Calculations on Fe2OF4 in Cc with r2SCAN+U fit to orders, Monte Carlo yield a Néel point from a spin-model fit to magnetic orders of 350 K.
Calculations on Li2BaF4 in P2 with r2SCAN yield an energy relative to the most stable decomposition products of 52 meV per atom.
With r2SCAN, we obtain for Zr2CoH5 in I4cm a total magnetic moment per atom of 0.15 μB per atom.
Calculations on Mn4AsCl5 in C2/m with r2SCAN+U+rVV10 yield a heat of formation of -1.23 eV/atom.
With r2SCAN, we obtain for LuCo4Ge2 in P4_2/mnm a heat of formation of -0.29 eV/atom.
Calculations on YFe2H6 in F-43m with r2SCAN yield a total magnetic moment per atom of 0.00 μB per atom.
With PBEsol, we obtain for palmierite-type Ba3Nb2O8 (compare: mixture) a V0 (PBEsol) of 16.98 Å3/atom and a PBEsol formation enthalpy ΔHf at 0 K of -2.955 eV/atom. In the lab, it shows a volume of 17.29 Å³/atom (diffraction).
Calculations on Cs2CoCrS4 in C2 with r2SCAN+rVV10 yield a heat of formation of -1.07 eV/atom.
With r2SCAN, we obtain for Pt2RhSe6 in P-31m a volume per atom of 20.8 Å3/atom.
With r2SCAN+U, we obtain for Ba2VO(AsO4)2 in P2_1 (remark: the magnetic order is undecided) a total magnetic moment per atom of 0.07 μB per atom.
Calculations on Ba3AlSiH5 in R3m with HSE06 yield a calculated minimum direct energy gap of 1.69 eV.
Calculations on LiReN2 in R3m with r2SCAN yield a heat of formation of -0.66 eV/atom.
With r2SCAN, we obtain for Hf3Ta2Si3B in P6_3/mcm a total magnetic moment per atom of 0.00 μB per atom.
Calculations on Cu(HCO2)2 in P21/c with r2SCAN yield a mass density of 2.56 g/cm3, an energy relative to the most stable decomposition products of 160 meV per atom and a cohesive energy per atom of 4.78 eV/atom.
With r2SCAN, we obtain for CsTlHfO3 in Ama2 a volume per atom of 20.2 Å3/atom.
With r2SCAN+rVV10, we obtain for WMoS3 in R3m a total magnetic moment per atom of 0.00 μB per atom.